Calculations on Cu2GeTe3 (space group Imm2) with MS1 yield a DOS near EF (about ±0.2 eV) of 0.163 states/eV per atom. With r2SCAN, we obtain for PbCsH (space group P21/m) (in the CsSnH lattice) a calculated smallest valence-to-conduction band gap at the same k-point of 0.750 eV. Calculations on Al6AgCu2Co6 (space group Fmmm) with PET-OMat-S (machine-learned potential) yield a V/N of 13 Å³ per atom. Calculations on wurtzite CdS (space group P63mc) (+2% (10-10) biaxial strain) with AM05 yield a strain energy of 5.020 meV per atom and an average in-plane stress (tensile positive) of 1.630 GPa. Calculations on SbB2NAs2 (space group Imm2) with HSE06+D3(BJ) yield a calculated energy gap of 0.0 eV. With PBEsol, we obtain for Cu5Ti3 (space group Cmmm) a ΔEf of 0.0 eV per atom. Calculations on CsK2I3 (space group P-3m1) with PBEsol yield an elastic Debye temperature θD of 115.3 K. With PBEsol, we obtain for In3GaP2Sb2 (space group Amm2) a calculated energy gap of 0.0 eV. With rigid-ion Morse (force field), we obtain for post-perovskite MgGeO3 (-0.5% (001) biaxial strain) a V/N of 9 Å³ per atom. In the lab, unstrained MgGeO3 (C2/c) shows a volume of 10.88 Å³/atom (293 K, diffraction). With WC, we obtain for AgLiNaF6 (space group P-31c) (remark: doubtful: the average over energy may be far from the value at the Fermi level itself, and can even change the other way) a DOS near EF (about ±0.4 eV) of 0.612 states/eV per atom. Calculations on AlCa3NSb2 (space group Immm) with r2SCAN yield a calculated density of 4.153 g cm⁻³, a mean nearest-neighbor separation of 2.552 Å, an a of 4.185 Å, a b-axis length of 4.784 Å, a cell parameter along the c axis of 16.17 Å and an average Al-site bond length (2 nearest neighbors) of 2.092 Å. Calculations on FeBiTe (space group P21/c) with r2SCAN yield a ΔEf of 0.1 eV per atom. With rev-vdW-DF2, we obtain for As2Te5 (space group C2/m) a ΔEf of 0.1 eV per atom. Calculations on SO2 (space group Aea2) (at 1 GPa) with G0W0+BSE yield a lowest direct exciton binding energy of 3.616 eV, an energy of the first bright exciton of 3.586 eV and a 589 nm refractive index with excitonic contributions included of 1.587. In the lab, SO2 (Aea2) shows a refractive index of 1.48 (film, at 670 nm, 85 K, two-angle laser interferometry). With r2SCAN, we obtain for TaTi2MgO6 (space group R3) (+1.6% (0001) biaxial strain) a relative change in the (0001) interplanar spacing of -1.716 %. With vdW-DF-C09, we obtain for Al4IrRh3 (space group P4/mmm) (at 10 GPa) a V/N of 13 Å³ per atom. With PBEsol, we obtain for perovskite NiKF3 (space group Pm-3m) (-0.75% (001) biaxial strain) (remark: doubtful) a CBM effective mass of 2.26 m_e. Calculations on Pt2SnHfS8 (space group P2/m) with HSE06+D3(BJ) (remark: doubtful: it includes the strain energy of another functional's geometry) yield a ΔEf of -0.8 eV per atom. With HSE06, we obtain for PtPdFe4B4 (space group P4/m) (collinear AFM, moments changing sign from one (001) plane to the next) a calculated energy gap of 0.0 eV. With PET-OMAD-S (machine-learned potential), we obtain for Hf3Ge2 (space group P4/mbm) (at 5 GPa) a V/N of 18 Å³ per atom. With r2SCAN, we obtain for Pt2SbN3 (space group P21) a mean radius of the first coordination shell around the antimony site of 2.117 Å. With PET-OMAD-S (machine-learned potential), we obtain for TiSn2Pt2Se10 (space group P3m1) (remark: doubtful: it includes the strain energy of another functional's geometry) a ΔEf of -0.5 eV per atom. Calculations on TaMoTiO6 (space group P-31c) with TASK yield a maximum atom-resolved spin moment of 2.575 Bohr magnetons. With r2SCAN+rVV10, we obtain for GePtS2Te2 (space group P-3m1) (in the GeSnS2Te2 lattice) a DOS near EF (about ±0.2 eV) of 0.298 states/eV per atom.